DFT results

With HSE06, we obtain for tetragonal Pd2CuGa (space group P4/mmm) (remark: without LO-TO splitting) a top optical phonon of 221 cm-1. Calculations on trigonal GeBi4Te7 (space group P-3m1) with r²SCAN+rVV10 (remark: without LO-TO splitting) yield a top optical phonon of 152 cm-1. With r2SCAN, we obtain for trigonal Ge3SeTe2 (space group P3m1) ((0001) in-plane biaxial strain of +2.4%, no out-of-plane cell relaxation) (remark: without LO-TO splitting) a top optical phonon of 183 cm-1. With SevenNet-0+D3(BJ) (machine-learned potential), we obtain for rhombohedral Cd4PbS3Te2 (space group R3m) (cell parameters taken from Cd4HgS3Te2) (remark: without LO-TO splitting) a top optical phonon of 298 cm-1. With r2SCAN, we obtain for gurimite (barium orthovanadate) (remark: without LO-TO splitting) a top optical phonon of 872 cm-1. With r2SCAN, we obtain for Mn4Fe2GeSi (space group P-4m2) (remark: doubtful; without LO-TO splitting) a top optical phonon of 325 cm-1. With PET-MAD-S 1.6 (machine-learned potential), we obtain for hexagonal diamond silicon (-1% uniaxial deformation along [0001]) (remark: without LO-TO splitting) a top optical phonon of 515 cm-1. Experiment gives unstrained Si (4-layer polytype, P63/mmc) a highest zone-centre phonon of 516 cm⁻¹ (powder, Raman at room temperature). Calculations on orthorhombic Cs3InP2 (space group Ibam) with PBEsol (remark: without LO-TO splitting) yield a top optical phonon of 263 cm-1.